Computed values

RbY(TeO3)2 (No. 62), with r2SCAN cell and atomic positions by DD-r2SCANH with spin-orbit coupling → theoretical direct gap E_g^dir 5.60 eV
CeIr2 (No. 227) by r2SCAN+rVV10 → cohesive energy per atom 7.31 eV/atom
FeSiO3 (Pbca) by DFT-LDA (remark: it relaxed far from the starting structure) → cell length a 5.228 Å, cell parameter along the b axis 18.696 Å, unit-cell parameter c 8.629 Å; vs experiment: a = 5.239, b = 18.417, c = 9.073 Å (diffraction, on the paper's own axes)
Cu2ZnSiS4 (No. 31), with r2SCAN cell and atomic positions by HISS → theoretical band-gap energy 3.24 eV; vs experiment: optical gap = 3.25 eV (orthorhombic wurtz-stannite, optical band edge)